{"formula": "La₅SnTe₄", "sg": "I4/m, #87", "xc": "mBEEF", "remark": "doubtful: it includes the strain energy of another functional's geometry", "formation energy per atom [eV per atom]": -1.6}
{"formula": "AsF₅Ge", "sg": "P1, #1", "xc": "LDA", "calculated E_gap [eV]": 3.9}
{"formula": "HfZrRuCo", "sg": "F-43m", "case": "(110) surface, 6.7 Å film", "xc": "r2SCAN", "average nearest-neighbor distance [Å]": 2.715, "slab thickness between the outermost nuclei [Å]": 4.646, "smallest interatomic separation [Å]": 2.636}
{"formula": "AgCuK₂Te₂", "sg": "P6̄m2, #187", "case": "substitutional Ba on the K site, 1-in-8 replacement", "xc": "PBEsol", "remark": "doubtful", "substitution energy E_sub [eV]": -0.4}
{"formula": "CoCuS₂", "sg": "R3̄m, #166", "case": "(112̄0) slab, 11.6 Å slab", "xc": "r2SCAN", "surface energy γ [J m⁻²]": 0.8}
{"formula": "CuHfZn", "sg": "P6̄2m, #189", "case": "(101̄0) slab, 11.7 Å slab", "xc": "HSE12", "work function [eV]": 3.9}
{"formula": "WCoPt", "sg": "Imm2", "case": "neutral W-on-Co antisite, 27-atom cell", "xc": "vdW-DF2", "D(E) averaged from about 0.4 eV below to about 0.4 eV above E_F [states/eV per atom]": 0.861}
{"formula": "In₈S₂SeTe", "sg": "Cm, #8", "xc": "MS-B86bl", "remark": "doubtful: it includes the strain energy of another functional's geometry", "formation energy per atom [eV per atom]": -0.2}
{"formula": "LaMgSn", "sg": "P4/nmm, #129", "case": "(100) slab, 4.6 Å slab", "xc": "HISS", "calculated E_gap [eV]": 0.0}
{"formula": "LaPdSi", "sg": "I4₁md, #109", "case": "(100) slab, 8.5 Å slab", "xc": "r2SCAN+D3(BJ)-ATM", "work function [eV]": 3.2}
{"formula": "rock-salt AsIn", "sg": "Fm3̄m, #225", "case": "substitutional S on the As site, 1-in-16 replacement", "xc": "PBEsol", "remark": "doubtful", "D(E) averaged from about 0.4 eV below to about 0.4 eV above E_F [states/eV per atom]": 0.508}
{"formula": "BC₄N₄Tl", "sg": "C2/c, #15", "case": "substitutional P on the C site, 1-in-16 replacement", "xc": "r2SCAN", "unit-cell parameter a [Å]": 9.954, "lattice parameter b [Å]": 14.43, "lattice parameter c [Å]": 7.107, "average distance from the dopant site to its nearest neighbor [Å]": 1.521, "change in average atomic volume [%]": 2.745}
{"formula": "chalcopyrite AgInS2", "sg": "I-42d", "xc": "PBEsol", "average volume per atom [Å^3/atom]": 24, "experiment": "volume = 24.16 Å³/atom (diffraction)"}
{"formula": "AlScTe₃", "sg": "R3̄, #148", "xc": "PBEsol", "calculated E_gap [eV]": 0.0}
{"formula": "Cu₅O₈", "sg": "F4̄3m, #216", "xc": "WC", "remark": "doubtful: it includes the strain energy of another functional's geometry", "formation energy per atom [eV per atom]": -0.3}
{"formula": "Ag₃PdSn₂Zr₂", "sg": "Pn3̄m, #224", "xc": "rVV10", "remark": "doubtful: it includes the strain energy of another functional's geometry", "formation energy per atom [eV per atom]": -0.2}